Calculated properties

According to PET-OMAD-S+D3(BJ) (machine-learned potential), tetradymite-type Sb$_{2}$SeTe$_{2}$ (+0.8% biaxial strain in the (0001) plane) has a lowest optical phonon at the zone centre (negative if imaginary) of 55.24 cm⁻¹.
At the PBEsol level, InAuO$_{2}$ [#166] (on the lattice of AgInO2) shows an elastic constant C13 of 107.5 GPa, an elastic constant C33 of 334.6 GPa, an elastic constant C44 of 19.56 GPa, a Poisson's ratio (Hill average) of 0.374, a longitudinal speed of sound in a polycrystal of 4.319 km/s and a transverse speed of sound in a polycrystal of 1.937 km/s.
According to SevenNet-0 (machine-learned potential), Ni$_{2}$Pt$_{2}$GeSi$_{3}$ [#6] (-0.8% biaxial strain in the (001) plane) has a volume of 14.1 Å³/atom.
According to MACE-MPA-0 (machine-learned potential), Zr2TiSiO8 [I-4m2] (-2% biaxial strain in the (001) plane) has an energy relative to the unstrained cell of 10.11 meV/atom and a mean in-plane stress, positive in tension of -6.966 GPa.
At the EAM (force field) level, hunchunite (PbAu$_{2}$) (+0.8% biaxial strain in the (001) plane) shows a volume of 21.2 Å³/atom. As measured, unstrained PbAu2 (Fd-3m) has a volume of 20.75 Å³/atom (diffraction).
According to WC, ordered Mg$_{0.375}$Cd$_{0.625}$O [#6] has a calculated band gap of 0.26 eV.
At the revPBE level, Ni$_{3}$CoSi$_{8}$ [#47] (remark: doubtful) shows a density of states within about 0.4 eV of the Fermi level of 0.176 states/eV per atom.
At the PBE level, tetragonal potassium chlorostannate shows a density of 2.531 g/cm³, a mean distance to the nearest neighbour of 2.657 Å, a lattice constant a of 7.157 Å, a lattice constant c of 10.49 Å and a shortest distance from Sn to another atom of 2.467 Å. As measured, K2SnCl6 (P4/mnc) has a = 7.058, c = 9.978 Å (diffraction). As measured, K2SnCl6 (cubic, Fm-3m) has a density of 2.71 g/cm³.
At the PBE level, MoTaC$_{2}$ [#123] (+2% uniaxial strain along [110], other dimensions held) shows a density of states within about 0.2 eV of the Fermi level of 0.483 states/eV per atom, an energy relative to the unstrained cell of 8.609 meV/atom and a uniaxial stress, positive in tension of 12.40 GPa.
According to r²SCAN, NiIrRu$_{2}$Si$_{8}$ [#10] has a shortest distance from Si to its first shell of neighbours of 2.327 Å and a longest distance from Si to its first shell of neighbours of 2.971 Å.
At the PBEsol level, TaTiPb$_{2}$O$_{6}$ [#123] (-0.8% uniaxial strain along [110]) (remark: doubtful) shows a net magnetic moment of 0.00 μB/atom.
At the optB88-vdW level, Nb$_{3}$Hf$_{3}$C$_{2}$N$_{4}$ [#12] (C2/m order with 33% unlike pairs) shows a formation energy of -1.52 eV/atom.
At the PBE+U level, Co$_{2}$TeS$_{2}$O$_{8}$ [#15] shows a net magnetic moment of 0.00 μB/atom.
According to LDA, magnesium silicon arsenide [#33] has a volume of 23.1 Å³/atom.
At the PBE level, cubic BiBa$_{2}$SbO$_{6}$ (+1% uniaxial strain along [111]) shows a calculated band gap of 1.60 eV.
At the Stillinger-Weber (force field) level, Zn$_{4}$Hg$_{4}$S$_{3}$Te$_{5}$ [#156] (+2.4% uniaxial strain along [1-100]) shows a volume of 27.3 Å³/atom.
At the PET-MAD-S 1.6 (machine-learned potential) level, AlTi$_{3}$Si [#221] shows a shear modulus (Hill average) of 41.70 GPa, a Young's modulus (Hill average) of 110.9 GPa, an elastic constant C11 of 281.3 GPa, an elastic constant C12 of 21.72 GPa, an elastic constant C44 of 14.64 GPa and a Poisson's ratio (Hill average) of 0.329.
At the r2SCAN+D3(BJ) level, molybdenum(IV) oxide [#141] shows a formation energy of -1.92 eV/atom. Experimentally, MoO2 (P21/c) has a formation enthalpy of -588.9 kJ/mol (298 K).
According to LDA, InSc$_{6}$N$_{7}$ [#71] (at 6 GPa) has a volume of 10.8 Å³/atom.
At the PBEsol level, rutile TiO2 [P42/mnm] (+1.5% shear strain between [100] and [001]) (remark: without LO-TO splitting) shows a highest zone-center phonon frequency of 794 cm-1. As measured, unstrained TiO2 (rutile, P42/mnm) has a highest zone-centre phonon of 24.78 THz (B2g mode, Raman scattering).
At the PBE0@PBE level, ZrWO5 [Pm] (+2% biaxial strain in the (001) plane) shows a calculated band gap of 3.07 eV.
According to r²SCAN, GaBP$_{2}$ [#115] has a mean electron effective mass of 0.26 m_e.
At the HSE06@PBE level, GaHgSe$_{2}$ [#121] shows a calculated smallest direct gap of 1.169 eV.
According to PBEsol, YLaB$_{6}$C$_{6}$ [#160] (+1% biaxial strain in the (0001) plane) has a calculated band gap of 0.00 eV.
According to SevenNet-0+D3(BJ) (machine-learned potential), Cu2GaAlO4 [P-3m1] (remark: without LO-TO splitting) has a highest zone-center phonon frequency of 772 cm-1.
According to PET-OMat-S (machine-learned potential), MoReP2Br2 [P-6m2] (remark: doubtful: it includes the strain energy of another functional's geometry) has a formation energy of 0.02 eV/atom.
According to PET-OMat-S (machine-learned potential), Ti2Al3 [R-3m] has a volume of 16.6 Å³/atom.
At the SevenNet-0 (machine-learned potential) level, In$_{4}$N$_{3}$P [#25] shows a formation energy of 0.10 eV/atom.
At the r²SCAN level, Si$_{5}$CGe$_{4}$ [#160] (+2% uniaxial strain along [0001]) shows a mean transverse strain of -0.322 %.
At the r²SCAN level, a 2D form of ordered Sn$_{0.75}$Ge$_{0.25}$S$_{2}$ (+1% uniaxial strain along a shortest lattice vector) (remark: doubtful) shows a hole mass (harmonic mean over directions) of 0.442 m_e.
According to PBEsol, K6CSe [P-6m2] has a mean distance to the nearest neighbour of 3.120 Å, a lattice constant a of 5.638 Å, a lattice constant c of 9.841 Å and a mean distance from the K site to its first shell of neighbours of 3.350 Å.
At the PBEsol level, Ag$_{4}$RbCsI$_{6}$ [#38] (-2.4% uniaxial strain along [010]) shows a calculated smallest direct gap of 2.093 eV.